{"compound": "hexagonal sodium carbonate", "method": "HSE06", "theoretical minimum direct band gap [eV]": 5.13}
{"compound": "Rb3Nb(O2)4", "space_group": "I-42m", "method": "HSE06", "theoretical minimum direct band gap [eV]": 4.81}
{"compound": "InMg2O6Sb", "space_group": "R3", "method": "HSE06", "theoretical minimum direct band gap [eV]": 4.27, "theoretical energy gap including spin-orbit interaction [eV]": 4.15, "calculated density [g/cm³]": 5.67, "decomposition energy (negative if stable) [meV atom⁻¹]": -3, "experiment": "InMg2O6Sb (rhombohedral Mg3TeO6 type, R-3): density 5.43 g/cm³ (X-ray density)"}
{"compound": "AgGaMgSe3", "space_group": "I-42d", "method": "HSE06", "theoretical minimum direct band gap [eV]": 2.01, "theoretical energy gap including spin-orbit interaction [eV]": 1.95}
{"compound": "zinc sulfate", "space_group": "F-43m", "method": "HSE06", "theoretical minimum direct band gap [eV]": 6.46, "calculated density [g/cm³]": 2.26, "decomposition energy (negative if stable) [meV atom⁻¹]": 61, "experiment": "ZnSO4 (orthorhombic, Pnma): density 3.8 g/cm³ (298 K)"}
{"compound": "BeCd2Te3", "space_group": "Cmc2_1", "method": "HSE06", "theoretical minimum direct band gap [eV]": 2.31, "theoretical energy gap including spin-orbit interaction [eV]": 2.02}
{"compound": "CaLa2O6Sn", "space_group": "R3", "method": "HSE06", "theoretical minimum direct band gap [eV]": 5.69}
{"compound": "BaGa2GeS6", "space_group": "P1", "method": "HSE06", "theoretical minimum direct band gap [eV]": 3.92, "theoretical energy gap including spin-orbit interaction [eV]": 3.84, "experiment": "BaGa2GeS6 (R3): band gap 3.37 eV; BaGa2GeS6 (trigonal, R3): band gap 3.26 eV"}
{"compound": "Cd4Te2SeS", "space_group": "I-42m", "method": "HSE06", "theoretical minimum direct band gap [eV]": 1.38, "theoretical energy gap including spin-orbit interaction [eV]": 1.14}
{"compound": "B6Bi4O15", "space_group": "C2/c", "method": "HSE06", "theoretical minimum direct band gap [eV]": 4.66, "theoretical energy gap including spin-orbit interaction [eV]": 4.02}
{"compound": "As3SbSi2Zn2", "space_group": "C2", "method": "HSE06", "theoretical minimum direct band gap [eV]": 1.38, "theoretical energy gap including spin-orbit interaction [eV]": 1.28}
{"compound": "HoClF2", "space_group": "P42/mnm", "method": "HSE06", "remark": "4f levels left out", "theoretical minimum direct band gap [eV]": 7.45}
{"compound": "Cd5S4Te", "space_group": "I-4m2", "method": "HSE06", "theoretical minimum direct band gap [eV]": 1.38, "calculated density [g/cm³]": 4.98, "decomposition energy (negative if stable) [meV atom⁻¹]": 25, "experiment": "CdS0.8Te0.2 (alloy, wurtzite, P63mc): optical gap 2.0 eV (film, direct allowed transition, optical transmission)"}
{"compound": "AgZnGaSe3", "space_group": "I-42d", "method": "HSE06", "theoretical minimum direct band gap [eV]": 1.49, "theoretical energy gap including spin-orbit interaction [eV]": 1.42, "calculated density [g/cm³]": 5.44, "decomposition energy (negative if stable) [meV atom⁻¹]": 15}
{"compound": "AgZnInTe3", "space_group": "Cm", "method": "HSE06", "theoretical minimum direct band gap [eV]": 1.01}
{"compound": "MgO4Te", "space_group": "P2/c", "method": "HSE06", "theoretical minimum direct band gap [eV]": 3.73}
{"compound": "Li2ZnSnTe4", "space_group": "I-42m", "method": "HSE06", "theoretical minimum direct band gap [eV]": 1.39, "theoretical energy gap including spin-orbit interaction [eV]": 1.06}
{"compound": "Nb3O9Sc", "space_group": "P2_1/m", "method": "HSE06", "theoretical minimum direct band gap [eV]": 4.93, "calculated density [g/cm³]": 4.58, "decomposition energy (negative if stable) [meV atom⁻¹]": 102}
{"compound": "KMo2O8Pr", "space_group": "C2/c", "method": "HSE06", "remark": "4f levels left out", "theoretical minimum direct band gap [eV]": 5.01, "theoretical energy gap including spin-orbit interaction [eV]": 4.89}
{"compound": "O20Sn7Ti3", "space_group": "Cmmm", "method": "r²SCAN", "theoretical minimum direct band gap [eV]": 2.38}
{"compound": "zinc-blende ZnS", "space_group": "F-43m", "method": "r²SCANh", "theoretical minimum direct band gap [eV]": 3.37, "calculated density [g/cm³]": 4.13, "decomposition energy (negative if stable) [meV atom⁻¹]": -620, "experiment": "band gap 3.68 eV (zinc blende, direct, bulk), density 4.102 g/cm³ (β, cubic)"}
{"compound": "AgGaMgTe3", "space_group": "Cm", "method": "HSE06", "theoretical minimum direct band gap [eV]": 1.05, "theoretical energy gap including spin-orbit interaction [eV]": 0.93}
{"compound": "As2BaSe4", "space_group": "P2_1/c", "method": "HSE06", "theoretical minimum direct band gap [eV]": 1.84, "theoretical energy gap including spin-orbit interaction [eV]": 1.69}
{"compound": "GaO6TaTi", "space_group": "P4_2nm", "method": "HSE06", "theoretical minimum direct band gap [eV]": 3.51, "theoretical energy gap including spin-orbit interaction [eV]": 3.51}